MACE-MPA-0 (machine-learned potential) predicts that Ag₄Au₃ (Immm) (uniaxially strained by +3.6% along [010]) has a volume of 18 Å³/atom. r2SCAN gives Zn6In2N (Fm-3m) a volume of 16 Å³/atom. HSE06 gives RuTi (Pnma) a volume of 15 Å³/atom. Experimentally, RuTi (Pm-3m) has a volume of 14.42 Å³/atom (diffraction). r2SCAN predicts that Mg₂BaAs₂ (I4/mmm) has a volume of 26 Å³/atom. SevenNet-0 (machine-learned potential) gives LaLu3O6 (Pmn21) (+2% biaxial strain in the (100) plane) a volume of 13 Å³/atom. PBEsol predicts that Pt₃Rh₂Nd (Cmmm) has a volume of 17 Å³/atom. optB88-vdW gives MoZnS₄ (P2/c) a volume of 21 Å³/atom. LDA gives Al2STe2 (I41md) a volume of 33 Å³/atom. HSE06 predicts that Li6NI3 (P-3m1) has a volume of 20 Å³/atom. r2SCAN gives SnAlTa₆ (Pm-3) a volume of 18 Å³/atom. LDA predicts that Zn3Cd2In2S8 (F222) has a volume of 22 Å³/atom. PET-OMAD-S (machine-learned potential) predicts that Sn₂O₃ (P2₁/c) (ε_biax = -1.5% in the (001) plane) has a volume of 14 Å³/atom. r2SCAN+rVV10 gives IrLa₂Te (R-3m) a volume of 30 Å³/atom. r2SCAN predicts that WHg₂O₄ (C2/c) has a volume of 16 Å³/atom. PBEsol+U predicts that GaInCu₂Se₄ (I-4) has a volume of 23 Å³/atom. PET-OMat-S+D3(BJ) (machine-learned potential) predicts that Te4As3PI4 (P3m1) has a volume of 31 Å³/atom. HSEsol+SOC gives SnPbSSe (P2/m) (ε_biax = +0.8% in the (010) plane) a volume of 26 Å³/atom. r2SCAN predicts that MgAs₄O₈ (P-1) (remark: doubtful: two programs disagree under PBEsol) has a volume of 15 Å³/atom. r2SCAN predicts that GaCoSc₂ (P4/mmm) (remark: doubtful) has a volume of 17 Å³/atom. HSE06 gives Zr₂S (P6₃/mmc) a volume of 20 Å³/atom. rev-vdW-DF2 predicts that PtZrHfSe₆ (P3m1) (ε_biax = -0.5% in the (0001) plane) has a volume of 24 Å³/atom. PET-MAD-S 1.6 (machine-learned potential) gives RbHS (P2₁/m) (ε_biax = -1.5% in the (010) plane) a volume of 26 Å³/atom. r2SCAN+SOC gives In2AsBi (I-42d) a volume of 33 Å³/atom. PET-OMAD-S (machine-learned potential) gives SnMg₂GeP₄ (I-4) a volume of 23 Å³/atom.